DFT results

When tetragonal V5Ge3 (space group I4/mcm) is calculated with r²SCAN-L, the lattice constant a is 9.542 Å and the lattice constant c is 4.820 Å. In experiments on it, a = 9.566, c = 4.841 Å (polycrystal, powder X-ray diffraction).
We ran GGA-PBEsol on Yb2CdS4 thiospinel and found that its lattice constant a is 11.009 Å. Measurements on it find a = 11.04 Å (spinel).
We ran revPBE+D3 on alpha-Ti3SiC2 and found that its lattice constant a is 3.017 Å and its lattice constant c is 17.431 Å. In experiments on it, a = 3.074, c = 17.68 Å (diffraction).
When orthorhombic SiSe2 is calculated with rVV10, the lattice constant a is 5.942 Å, the b-axis lattice constant is 9.583 Å and the lattice constant c is 5.948 Å. Measurements on it find a = 6.003 Å (quoted from Pearson's Handbook, on the paper's own axes).
We ran revPBE on karelianite (V2O3) and found that its lattice constant a is 4.939 Å and its lattice constant c is 14.341 Å. As measured, V2O3 (R-3c) has a = 4.952, c = 14.003 Å (corundum, single crystal, metallic phase).
When lacunar spinel GaMo4S8 (space group F-43m) is calculated with GGA-PBEsol, the lattice constant a is 9.665 Å. As measured, it has a = 9.74 Å (diffraction).
We ran r²SCAN on AgGaTe2 (space group I-42d) and found that its lattice constant a is 6.365 Å and its lattice constant c is 12.123 Å. As measured, AgGaTe2 (I-42d) has a = 6.301, c = 11.96 Å (chalcopyrite, 298 K).
When Er (space group P63/mmc) is calculated with SCAN, the lattice constant a is 3.526 Å and the lattice constant c is 5.545 Å. As measured, Er (P63/mmc) has a = 3.56, c = 5.596 Å (hcp, 293 K, X-ray diffraction).
When orthorhombic Cu3PS4 (space group Pmn21) is calculated with HSE, the lattice constant a is 7.297 Å, the b-axis lattice constant is 6.346 Å and the lattice constant c is 6.082 Å. As measured, it has a = 7.289, b = 6.334, c = 6.083 Å (single crystal, 296 K, single-crystal XRD, on the paper's own axes).
When graphite (C) (space group P63/mmc) is calculated with OFR2, the lattice constant a is 2.468 Å and the lattice constant c is 6.745 Å. In experiments on it, a = 2.464, c = 6.711 Å (hexagonal graphite, neutron diffraction).
When monoclinic BaGa4Se7 (space group Pc) is calculated with GGA-PBEsol, the lattice constant a is 7.616 Å, the b-axis lattice constant is 6.501 Å, the lattice constant c is 14.654 Å and the β is 121.08 degrees. Experimentally, it has a = 7.625, b = 6.511, c = 14.702 Å (X-ray diffraction, on the paper's own axes).
When tetragonal TlSe (space group I4/mcm) is calculated with AM05, the lattice constant a is 8.063 Å and the lattice constant c is 7.007 Å. Experimentally, TlSe (I4/mcm) has a = 8.02, c = 7 Å (TlSe type, normal conditions).
We ran vdW-DF3-opt2 on cristobalite-type BPO4 (space group I-4) and found that its lattice constant a is 4.324 Å and its lattice constant c is 6.683 Å. In the lab, BPO4 (I-4) shows a = 4.332, c = 6.64 Å (high-cristobalite type, X-ray diffraction).
When otavite (CdCO3) is calculated with revPBE, the lattice constant a is 5.034 Å and the lattice constant c is 16.988 Å. When it is measured, a = 4.92, c = 16.296 Å (X-ray powder diffraction).
When Li2SiO3 (space group Cmc21) is calculated with r²SCAN+D4, the lattice constant a is 9.319 Å, the b-axis lattice constant is 5.342 Å and the lattice constant c is 4.650 Å. Experiment gives it a = 9.394, b = 5.404, c = 4.649 Å (298 K, diffraction, on the paper's own axes).
When MnPt (space group P4/mmm) is calculated with PBE+D3, the lattice constant a is 2.773 Å and the lattice constant c is 3.684 Å. Experimentally, it has a = 2.827 Å (β1, primitive tetragonal, 50 at.% Pt, c/a = 1.298, X-ray diffraction).